{"compound": "CrSBr", "space_group": "Pmmn", "method": "LDA", "largest local magnetic moment (spin contribution) [μB]": 3.142, "experiment": "ordered moment 3.09 μB (for Cr, at 1.8 K, by neutron diffraction, on a powder)"}
{"compound": "Cs3Rb2Br2I3", "space_group": "I4/mmm", "system": "+1.6% uniaxial strain along [001]", "method": "PBEsol", "CBM effective mass [m_e]": 0.36}
{"compound": "Li4Nb3Mn3Te2O16", "space_group": "Cm", "system": "ε_[010] = -2.4%, uniaxial", "method": "r2SCAN", "remark": "not the ground state", "V/N [Å3/atom]": 12.2}
{"compound": "LaNi2Ge2 (lanthanum nickel germanide)", "space_group": "I4/mmm", "method": "PBEsol", "lowest optical-branch frequency at the BZ center (negative for an imaginary mode) [1/cm]": 20.72}
{"compound": "ScGaN2 (scandium gallium nitride)", "space_group": "P3m1", "method": "PBEsol", "remark": "without LO-TO splitting", "highest Γ-point phonon frequency [1/cm]": 617}
{"compound": "Al2AsSb", "space_group": "P-4m2", "system": "+1% biaxial strain parallel to (001)", "method": "PBEsol", "perpendicular strain ε⊥ along the (001) normal [%]": -1.021}
{"compound": "ScAs2S4I", "space_group": "P4/mmm", "method": "PET-MAD-S 1.6 (machine-learned potential)", "lowest optical-branch frequency at the BZ center (negative for an imaginary mode) [1/cm]": -42.63}
{"compound": "Ag", "space_group": "Fm-3m", "method": "PBEsol", "density of states within about 0.2 eV of the Fermi energy [states/eV per atom]": 0.265, "GH [GPa]": 33.87, "aggregate Young's modulus Y (VRH) [GPa]": 92.87, "C11 [GPa]": 143.7, "C12 [GPa]": 108.0, "C44 [GPa]": 51.91, "experiment": "shear modulus 29.5 GPa, Young's modulus 79 GPa (fcc), C11 124 GPa (single crystal, 300 K), C12 94 GPa (fcc, single crystal, 300 K), C44 46.12 GPa (fcc, single crystal, 300 K)"}
{"compound": "InGaSe2 (indium gallium selenide)", "system": "2D sheet, both in-plane lattice constants changed by +2%", "method": "PBEsol", "EA [eV]": 4.44}
{"compound": "β-H2NiO2", "system": "pressurized to 0.5 GPa", "method": "r2SCAN+rVV10", "magnetic moment per atom [μB/atom]": 0.40}
{"compound": "GeSi5N8", "space_group": "R-3m", "method": "PBE", "C33 [GPa]": 684.4, "C44 [GPa]": 206.2}
{"compound": "WN (tungsten nitride)", "space_group": "C2/m", "method": "r2SCAN+rVV10", "calculated band-gap energy [eV]": 0.00}